Calculated properties

compound, space group, case, method, calculated minimum direct band gap [eV], expt.
BeCd3Se4, "I-42m, No. 121", -, HISS+SOC, 2.270, -
MgTa2O6, "P4_2/mnm, No. 136", +0.8% uniaxial strain along [110], optB88-vdW, 2.971, unstrained MgTa2O6 (P42/mnm): band gap 4.28 eV (absorption edge in optical transmission)
AgCuIn2S4, "I-42m, No. 121", -, HSEsol, 0.998, -
AgGaSe2, "I-42d, No. 122", on the lattice of AgGaS2, hybrid DFT (HSE06), 1.858, "unstrained AgGaSe2 (I-42d): band gap 1.83 eV (polycrystal, 10 K, photoluminescence)"